DFT results

hexagonal HfTa₂As₂Se (space group P-6m2) | DFT (r2SCAN) | mean atomic volume 18.1 A^3/atom
La2CrO6 (space group C2/c) | r²SCAN+U | mean atomic volume 14.2 A^3/atom [observed: volume 14.26 Å³/atom (diffraction)]
HfTi2 (space group P6/mmm) | DFT (r2SCAN) | mean atomic volume 19.1 A^3/atom
rhombohedral CaYIr₃Zn (space group R3m) | DFT (r2SCAN) | mean atomic volume 17.7 A^3/atom
TiW3B4 (space group Pmm2) | DFT (r2SCAN) | mean atomic volume 10.3 A^3/atom
orthorhombic CsFeO₄ (space group Pnma) | r²SCAN+U | mean atomic volume 18.9 A^3/atom
Ti2O2N (space group C2/c) | DFT (r2SCAN) | mean atomic volume 10.4 A^3/atom
rhombohedral YAg₃Se₃ (space group R-3) | r²SCAN+rVV10 | mean atomic volume 23.3 A^3/atom
monoclinic Zr₅Al₂SiN (space group Cc) | DFT (r2SCAN) | mean atomic volume 17.9 A^3/atom
monoclinic Ni₂(PO₄)F (space group Cc) | DFT (r2SCAN) | mean atomic volume 10.6 A^3/atom
orthorhombic CsPrCdS₃ (space group Cmcm) | r²SCAN+rVV10 | mean atomic volume 30.0 A^3/atom
rhombohedral TlAgBi₂SnSe₃S₂ (space group R3m) | r²SCAN+rVV10 | mean atomic volume 25.9 A^3/atom
tetragonal magnesium silicon nitride (space group P4₁2₁2) | r²SCAN+rVV10 | mean atomic volume 10.8 A^3/atom
tetragonal magnesium tetraphosphide (space group P4₁2₁2) | r²SCAN+rVV10 | mean atomic volume 19.4 A^3/atom [observed: MgP4 (P21/c): volume 19.46 Å³/atom (diffraction)]
tetragonal PdSi₃As₄ (space group I-42m) | DFT (r2SCAN) | mean atomic volume 21.3 A^3/atom
cubic Hg₃Te₂I₂ (space group I2₁3) | r²SCAN+rVV10 | mean atomic volume 35.8 A^3/atom [observed: Hg3Te2I2 (C2/c): volume 34.77 Å³/atom (diffraction)]
hexagonal Na₂TaH₆ (space group P-62m) | DFT (r2SCAN) | mean atomic volume 9.3 A^3/atom
monoclinic aluminum antimonate (space group P2₁/c) | DFT (r2SCAN) | mean atomic volume 10.3 A^3/atom
cubic LiMg₆InS₈ (space group Fm-3m) | DFT (r2SCAN) | mean atomic volume 17.8 A^3/atom
Mg2Si5O12 (space group Ima2) | DFT (r2SCAN) | mean atomic volume 14.4 A^3/atom
orthorhombic La₂NiS (space group Cmcm) | DFT (r2SCAN) | mean atomic volume 24.8 A^3/atom
BaCr2P2 (space group I4/mmm) | DFT (r2SCAN) | mean atomic volume 20.6 A^3/atom
tetragonal Be₂GeO₄ (space group I-42d) | hybrid DFT (HSE06) | mean atomic volume 8.6 A^3/atom
rhombohedral MgZr₂H₆ (space group R-3m) | DFT (PBEsol) | mean atomic volume 8.8 A^3/atom
hexagonal TlCo₄NbO₇ (space group P6₃mc) | r²SCAN+U | mean atomic volume 12.7 A^3/atom
tetragonal scandium tellurate (space group P4₂/mnm) | DFT (r2SCAN) | mean atomic volume 11.8 A^3/atom
Sc2C3 (space group I-43d) | DFT (r2SCAN) | mean atomic volume 11.3 A^3/atom
trigonal MnFeS₂ (space group P-3m1) | DFT (r2SCAN) | mean atomic volume 16.0 A^3/atom
HfSnO4 (space group Pmc21) | PBE0 | mean atomic volume 13.8 A^3/atom
tetragonal Nb₄WBe₂Si (space group I4/mcm) | DFT (r2SCAN) | mean atomic volume 14.7 A^3/atom
tetragonal Mg₇Ge₂Bi₂ (space group P-4m2) | hybrid DFT (HSE06) | mean atomic volume 25.8 A^3/atom
rhombohedral Sc₃Zr₅N₈ (space group R-3m) | DFT-LDA | mean atomic volume 11.3 A^3/atom